PET-OMAD-S+D3(BJ) (machine-learned potential) run on tetragonal scheelite BiVO4 (I41/a), +1.5% biaxial strain in the (110) plane finished: average volume per atom = 12.5 Å³/atom; vs experiment: unstrained BiVO4 (Pbcn): volume 13.51 Å³/atom (diffraction)
r2SCAN+rVV10 run on TiSnPtSe₆ (titanium tin platinum selenide) (P312) finished: average volume per atom = 24.2 Å³/atom
DFT-HSE06 run on MgCd₂Zn₂S₅ (magnesium cadmium zinc sulfide) (Imm2), +1% biaxial strain in the (001) plane finished: average volume per atom = 22.8 Å³/atom
AM05 run on antiperovskite Sr₃PbO (Pm3̄m) finished: average volume per atom = 27.0 Å³/atom; vs experiment: volume 27.32 Å³/atom (diffraction)